Simulation summary

MS1 gives CdMgO2 (I-42d) (remark: doubtful) a hole conductivity effective mass (directional harmonic mean) of 1.106 m0.

SevenNet-l3i5 (machine-learned potential) predicts that ScNi4Co (F-43m) has a Hill-averaged shear modulus GH of 78.06 GPa, a Young's modulus (Voigt–Reuss–Hill average) of 204.0 GPa, an elastic modulus C11 of 261.6 GPa, an elastic modulus C12 of 133.4 GPa, an elastic modulus C44 of 89.04 GPa and a ν (Hill average) of 0.307.

LDA gives L10 CoPt (+1.5% biaxial strain in the (001) plane) a net spin moment of 1.1 μB per atom. Experiment gives unstrained CoPt (P4/mmm) a net moment of 1.2 μB/atom.

HSE06 gives Li2Ge4O9 (Pca21) a volume per atom of 12 Å³/atom. As measured, Li2Ge4O9 (Pca21) has a volume of 11.36 Å³/atom (298 K, diffraction).

rev-vdW-DF2 predicts that VPt2S3Se3 (Cm) (on the lattice of SnPt2S3Se3) has a nearest-neighbor distance averaged over all atoms of 2.459 Å and an average V-site bond length (6 nearest neighbors) of 2.496 Å.

r2SCAN predicts that TaNiPt (C2/m) (+3% biaxial strain in the (001) plane) has an a of 4.836 Å, a lattice constant b of 8.489 Å, a c-axis lattice parameter of 8.916 Å, a density of 15.78 g cm⁻³, a nearest-neighbor distance averaged over all atoms of 2.566 Å and a shortest Ta nearest-neighbour distance of 2.490 Å.

MS-PBEl gives Zr2VNiGe2 (P-4m2) a mean density of states in a window of roughly ±0.2 eV centred on EF of 0.593 states/eV per atom, a spin polarization around the Fermi energy of 16.54 % and a highest spin moment of any atom of 1.111 μ_B.

r2SCAN predicts that CrCo2Ni9 (P4/mmm) has a mean density of states in a window of roughly ±0.4 eV centred on EF of 1.068 states/eV per atom, a spin polarization around the Fermi energy of -36.47 % and a highest spin moment of any atom of 2.761 μ_B.

PBEsol gives BaNa4Y4 (I4/mmm) a formation energy per atom of 0.4 eV/atom.

r²SCAN+D3(BJ) predicts that HgI (I4/mmm) (at 0.5 GPa) has a hole conductivity effective mass (directional harmonic mean) of 0.518 m0.

r²SCAN+D3(BJ) predicts that C4H10Te (P1) has a hole conductivity effective mass (directional harmonic mean) of 2.812 m0.

optB88-vdW predicts that C7H10NO5P (P-1) (at 2 GPa) has a hole conductivity effective mass (directional harmonic mean) of 2.056 m0.

rev-vdW-DF2 gives Ge2Ga2Te5 (P-3m1) (+0.5% biaxial strain in the (0001) plane) a volume per atom of 27 Å³/atom.

r2SCAN predicts that Mg2Y2O5 (P63/mmc) (on the lattice of Mg2Sc2O5) has an elastic modulus C33 of 305.6 GPa, an elastic modulus C44 of 40.10 GPa, a ν (Hill average) of 0.413, a longitudinal sound velocity vl (polycrystalline) of 7.741 km s⁻¹, a S-wave velocity of the polycrystalline material of 2.981 km s⁻¹ and an elastic-constant Debye temperature TD of 436.7 K.

r²SCAN+rVV10 predicts that In2ZrCl6 (R-3) (on the lattice of In2ZrBr6) has a hole conductivity effective mass (directional harmonic mean) of 1.060 m0.

HSE06 predicts that FePdS2 (P-6m2) (at 8 GPa) (remark: doubtful) has a volume per atom of 15 Å³/atom.